Computed values

At the SevenNet-l3i5 (machine-learned potential) level, InSc5N6 (No. 12) ((001) in-plane biaxial strain of -0.5%) shows a total energy per atom referenced to zero strain of 0.703 meV per atom and an average of the two in-plane principal stresses (tension taken as positive) of -1.938 GPa.
According to EAM (force field), NiPdZr2 (No. 123) (remark: doubtful: it relaxed to a cell whose proportions differ from the given one's by over 8%) has an elastic tensor component C44 of 69.63 GPa and a Voigt-Reuss-Hill Poisson ratio ν_VRH of 0.364.
At the DFT-PBE level, FeCd2AgO4 (No. 10) shows a cell volume per atom of 13.0 Å³/atom.
According to SCAN, Pb2TiNbO6 (P4/mmm) has a near-Fermi-level density of states (DOS, window half-width ≈ 0.2 eV) of 0.250 states/eV per atom.
According to DFT-PBE, GeSiO4 (No. 65) ((001) in-plane biaxial strain of +1.5%) has a total energy per atom referenced to zero strain of 4.397 meV per atom and an average of the two in-plane principal stresses (tension taken as positive) of 5.045 GPa.
At the PET-MAD-S 1.6 (machine-learned potential) level, Sn (No. 65) (remark: doubtful) shows a cell volume per atom of 28.6 Å³/atom. As measured, Sn (I41/amd) has a volume of 27.06 Å³/atom (298 K, diffraction).
At the HSE03 level, MgSc2HfO6 (P-3m1) (on the lattice of MgAl2HfO6) shows a calculated min. direct gap of 4.764 eV.
According to DFT-PBEsol, In3GaO6 (R32) (+2.25% biaxial strain in the (10-10) plane) has a total energy per atom referenced to zero strain of 8.993 meV per atom and an average of the two in-plane principal stresses (tension taken as positive) of 5.526 GPa.
According to RPBE, CuAgCo (No. 156) (remark: not the ground state) has a calculated Eg of 0.00 eV.
According to DFT-PBEsol, WC-type NbN ((0001) in-plane biaxial strain of +2.25%) has an out-of-plane strain ε⊥ for the (0001) orientation of -0.764 %.
According to DFT-r2SCAN, Ti2HfBa3O9 (No. 38) (-1.2% [001] uniaxial strain) has a maximum distance from Ti to its first-shell neighbors of 1.985 Å and a mean strain normal to the load axis of 0.213 %.
At the AM05 level, Pd (Fm-3m) shows a compression modulus of 211 GPa. In the lab, it shows a bulk modulus of 189 GPa (fcc).